Computed values

compound; space group; experiment; method; bulk elastic modulus [GPa]
Ca2AuSi3 (calcium gold silicide); Fmmm; -; r²SCAN; 76
Mg24Ni7CoO32 (magnesium nickel cobalt oxide); Pm-3m; -; r2SCAN+U; 177
CdSiN2; Pna21; -; r²SCAN; 191
ZrNF; P21/c; -; r²SCAN; 162
Hf3Sn2; P4/mbm; -; r²SCAN; 121
TiNb3N4 (titanium niobium nitride); Pm-3m; -; r²SCAN; 318
ErTi2Fe9; R-3m; -; r²SCAN; 144
intermetallic CaHfPt; P4/nmm; -; r²SCAN; 74
BaLaCuS3; Pnma; -; r2SCAN+rVV10; 69
MoGeSi; I4mm; -; r²SCAN; 196
Gd3ScMo6O24 (gadolinium scandium molybdenum oxide); P1; -; r²SCAN; 67
Ba2SiS4; P21/m; -; r2SCAN+rVV10; 35
intermetallic SrMg4Pd; Cmcm; -; r²SCAN; 38
TaFeGe (tantalum iron germanide); Pnma; -; GGA-PBEsol; 227
Rb2ErCl5 (rubidium erbium chloride); Pnma; -; r2SCAN+rVV10; 19
Ag7ZnCr8Zr8S32; Fmm2; -; r²SCAN; 79
C-type Lu2Si2O7; -; -; r²SCAN; 160
Fe5NiGa6; Cmmm; -; r²SCAN; 141
stannite Cu2BeSnSe4; I-42m; -; r2SCAN+rVV10; 71
BaAg2In2; Pnma; -; r²SCAN; 48
Sc3Hf4N8 (scandium hafnium nitride); C2/m; -; r2SCAN+rVV10; 225
tetragonal HfO2; -; HfO2 (PbCl2 type, Pnma): bulk modulus = 340 GPa; r²SCAN; 201
TcFe5Al4; P4/mmm; -; r²SCAN; 126
intermetallic Cs3AuSn4; Pmmn; -; r²SCAN; 15
intermetallic Ti2Co3Pt3; Pmmm; -; r²SCAN; 213
Mg4VO5 (magnesium vanadium oxide); I4/m; -; r2SCAN+rVV10; 175
pseudobrookite CoTi2O5; -; -; r2SCAN+rVV10; 193
Ca2Sb2O7; Fd-3m; Ca2Sb2O7 (Imma): bulk modulus = 154.6 GPa (295 K, high-pressure X-ray diffraction to 9.23 GPa); r²SCAN; 164
Mg2Zr3O8 (magnesium zirconium oxide); C2/m; -; r²SCAN; 126
intermetallic Ag6Cd2Sn; P-1; -; r2SCAN+rVV10; 96
HfZr3BN3; Pm-3m; -; r²SCAN; 239
intermetallic La2Zn5Sn; Cmcm; -; r2SCAN+rVV10; 74